First-principles data

Compound  Space group  Theory  Shear elastic modulus [GPa]  Young's modulus of elasticity [GPa]  expt.
tetragonal ReW2Ta2  I4/mmm  PBEsol  144  371  -
hexagonal Ga2Zn3V8TaC4  P-6m2  r²SCAN  100  251  -
Mg3Zn2In5N5S5  Pmc21  r²SCAN  38  100  -
Ruddlesden-Popper Al2La2SrO7  -  r²SCAN  97  247  shear modulus 100 GPa (polycrystal, 88.1% dense, ultrasonic)
hexagonal NaSi2N3  P61  r²SCAN  122  300  -
TaRu2Be  Fm-3m  r²SCAN  85  230  -
Ca2Sb2O7  Imma  r²SCAN  96  240  -
trigonal Mg4Bi2O9  P-3c1  r²SCAN  77  195  -